First-principles data

HSE06 run on ZnCrF6 (R-3) finished: theoretical band-gap energy = 3.16 eV
mBEEF run on NaAuS₃ (C2/c) finished: theoretical band-gap energy = 2.10 eV
PBEsol+D3(BJ) run on As₄O₂Se₃S (P1) (remark: doubtful: this method may have relaxed the cell to another structure than the given one) finished: theoretical band-gap energy = 0.37 eV
PBEsol run on YAgOTe (R-3m) (remark: doubtful: the gap is so narrow that the bands may be crossed or inverted) finished: theoretical band-gap energy = 0.02 eV
HSE06 run on Y₂SSe₂ (Immm), ε_biax = -3% in the (100) plane finished: theoretical band-gap energy = 1.92 eV
HISS run on In₄SOTe₄ (Imm2) finished: theoretical band-gap energy = 1.56 eV
HISS run on Ni2C (P-62m) finished: theoretical band-gap energy = 0.00 eV
HSE06 run on ScNbSn (P4/nmm) finished: theoretical band-gap energy = 0.00 eV
HISS run on HfNbInC (P3̄m1) finished: theoretical band-gap energy = 0.00 eV
MS0 run on Na₂AgAuF₈ (Fmmm) finished: theoretical band-gap energy = 1.73 eV
LDA run on AgIn₂SnBi (P3m1) finished: theoretical band-gap energy = 0.00 eV
HSEsol run on 2H-TaTe₂ finished: theoretical band-gap energy = 0.00 eV [measured: TaTe2 (C2/m): band gap 0 eV (metallic, no gap)]
HSE06 run on Ta2Ti2Ir3Rh (Fmmm) finished: theoretical band-gap energy = 0.00 eV
SOGGA11 run on Zn₂SiO₄-II finished: theoretical band-gap energy = 3.26 eV [measured: Zn2SiO4 (willemite, R-3): band gap 5.4 eV]
r2SCAN+D3(BJ)+SOC run on In₂Ga₂AlSb₅ (R3m) finished: theoretical band-gap energy = 0.00 eV
PBEsol run on Mg₃ZnO₄ (Cmmm), ε_biax = +2.4% in the (001) plane finished: theoretical band-gap energy = 2.99 eV